Simulation summary

Crystal; Space group; Case; Method; Remark; Result; expt.
Pd₃Ge; Pm3̄m; -; PET-MAD-S 1.6 (machine-learned potential); -; atomic volume 15 Å^3/atom; -
SnSe2; I-42d; -; PBEsol; doubtful: it relaxed to a cell whose proportions differ from the given one's by over 8%; atomic volume 30 Å^3/atom; SnSe2 (P-3m1): volume = 25.74 Å³/atom (diffraction)
Ba3MgO; Pm-3m; -; BLYP; -; DOS near E_F (about ±0.2 eV) 0.943 states/eV per atom; -
K₂GaInO₄; P2/m; -; PBEsol; -; total (electronic + ionic) dielectric constant 13; -
Sn5GeSi3C; Cm; at 1.5 GPa; r²SCAN; -; "largest C–ligand distance in the first coordination shell 2.349 angstrom; volumetric strain -2.105 %"; -
VSiSb; P4/nmm; on the lattice of NbSiSb; PBEsol; doubtful; "300 K lattice-scattering resistivity in the basal plane 34.87 uOhm cm; 300 K lattice-scattering resistivity along c 46.90 uOhm cm; λ_e-ph 0.090; electron mean free path λ (300 K) 13.15 nm"; -
HfPtCu₂; P4/mmm; -; PBEsol; -; wavenumber of the lowest-lying optical phonon at the Brillouin zone centre (negative if imaginary) 87.04 cm-1; -
Mg₃Y₂La; P4/mmm; on the lattice of Mg3Y2Sc; r²SCAN; -; DOS near E_F (about ±0.2 eV) 1.077 states/eV per atom; -
InGa₅P₅As; P3m1; -; r²SCAN; -; hole eff. mass (directional harmonic avg.) 0.267 m₀; -
Sr₂GaGe; Amm2; on the lattice of Ca2GaGe; PBEsol; -; theoretical band-gap energy 0.0 eV; -
SrCrF₆; R3̄; -; PET-OMat-S (machine-learned potential); "doubtful: it relaxed to a cell whose proportions differ from the given one's by over 8%; without LO-TO splitting"; maximum zone-center phonon frequency (no LO-TO splitting) 613 cm-1; -
RbCuZnSe₂; Cmme; -; PBEsol; -; elastic Debye temperature θ_D 160.3 K; -
NiTi; P2₁/m; -2% uniaxial strain along [100]; PBEsol; -; "DOS near E_F (about ±0.2 eV) 0.713 states/eV per atom; mean Fermi speed 2.040 10⁵ m/s; energy difference ΔE with respect to the unstrained lattice 2.016 meV per atom; uniaxial tensile stress (negative in compression) -2.088 GPa"; -
CSi₃; P3m1; -; PET-MAD-S 1.6 (machine-learned potential); -; atomic volume 15 Å^3/atom; -
antiperovskite Ti₃AlC; -; +2.4% biaxial strain in the (001) plane; HSE03; -; atomic volume 15 Å^3/atom; -
CoAl₄; I4/mmm; -; WC; -; DOS near E_F (about ±0.2 eV) 0.432 states/eV per atom; -
Ba₂Au₂Zn; Immm; -; TM; -; DOS near E_F (about ±0.2 eV) 0.504 states/eV per atom; -
AgCu₂Al; P6̄m2; -; optB88-vdW; -; "DOS near E_F (about ±0.2 eV) 0.210 states/eV per atom; mean Fermi speed 9.807 10⁵ m/s"; -
InGa2N3; P3m1; on the lattice of InAl2N3; r²SCAN; -; wavenumber of the lowest-lying optical phonon at the Brillouin zone centre (negative if imaginary) 51.96 cm-1; -
PbZn₃SSe₃; Cm; -; TASK; -; hole eff. mass (directional harmonic avg.) 0.697 m₀; -
tetragonal Cu₂CdGeSe₄; -; -; LDA; doubtful: it includes the strain energy of another functional's geometry; formation energy per atom -0.3 eV atom⁻¹; -
CrTe2; Cmcm; -; r2SCAN+rVV10; -; magnetic moment per atom 0.0 μB/atom; CrTe2 (P-3m1): saturation moment per atom = 0.5667 μB
NiAs-type IrSn; P63/mmc; +1.5% biaxial strain in the (11-20) plane; r²SCAN; -; "unit-cell edge length a 4.017 angstrom; c 5.714 angstrom; crystal density 13.17 g/cm3; average nearest-neighbour interatomic distance 2.705 angstrom; minimum first-shell distance around Ir 2.705 angstrom; largest Ir–ligand distance in the first coordination shell 2.857 angstrom"; unstrained IrSn (NiAs type, P63/mmc): a = 3.988, c = 5.567 Å
HfSi₂S₆; P3̄1m; -; r2SCAN+D3(BJ); -; "hole eff. mass (directional harmonic avg.) 0.764 m₀; highest Γ-point phonon frequency of the simulation cell 486.0 cm-1; energy relative to the composition-weighted average of SiS₂ and HfS₂ in their P3̄m1 forms 96.02 meV per atom"; -
Ag₂ZnSnSTe₃; Cm; -; r²SCAN; -; wavenumber of the lowest-lying optical phonon at the Brillouin zone centre (negative if imaginary) 32.53 cm-1; -
Ti4Ru3Cu; Pmmm; -; PBEsol; -; elastic Debye temperature θ_D 416.8 K; -
Sc₂InN₃; Immm; +1.6% biaxial strain in the (010) plane, other dimensions held; TASK; -; theoretical band-gap energy 2.0 eV; -
alpha-cristobalite SiO₂; P4₁2₁2; -; PBEsol; -; wavenumber of the lowest-lying optical phonon at the Brillouin zone centre (negative if imaginary) 36.37 cm-1; -
HfTaPt10; C2/m; -; MACE-MPA-0 (machine-learned potential); -; "Hill shear modulus 83.07 GPa; Hill-averaged Young's modulus 223.6 GPa; highest Γ-point phonon frequency of the simulation cell 177.3 cm-1; energy relative to the composition-weighted average of TaPt₅ and HfPt₅ in their Cmmm forms -3.035 meV per atom; Poisson's ratio (Voigt–Reuss–Hill average) 0.346; v_L (polycrystal) 4.202 km s⁻¹"; -
NaLiCa₂AsP; Pm; -; HSE06; -; formation energy per atom -1.0 eV atom⁻¹; -
Zn₆HfO₈; Fm3̄m; -; SevenNet-l3i5 (machine-learned potential); without LO-TO splitting; maximum zone-center phonon frequency (no LO-TO splitting) 620 cm-1; -
RbAlPH; P63mc; -1.5% biaxial strain in the (0001) plane; rev-vdW-DF2; -; theoretical band-gap energy 2.1 eV; -